Computed values

Q: What does rev-vdW-DF2 give for WMoSi2P6 (P-3m1)?
A: The average volume per atom is 17.9 Å^3/atom.

Task: estimate the GGA-PBEsol result for rhombohedral barium metatitanate (R3m, no. 160).
Answer: average volume per atom 12.7 Å^3/atom
In experiments on it, the volume is 12.83 Å³/atom (diffraction).

Task: estimate the r2SCAN meta-GGA result for D03 TaW₃.
Answer: r.m.s. velocity on the Fermi surface 8.44 10⁵ m/s, a-axis plasma energy ħω_p 6.94 eV, ω_p (E ∥ b) 6.94 eV and intraband plasma frequency for c-axis polarisation 6.94 eV

Task: estimate the Boltzmann equation in r2SCAN result for MoBe₂C₂ (P6₃/mmc, no. 194) (temperature: 300).
Answer: r2SCAN BTE mode-averaged phonon linewidth normalized by frequency at 300 K 0.30 % and off-diagonal share of the lattice thermal conductivity at 300 K from r2SCAN Boltzmann transport 0.00 %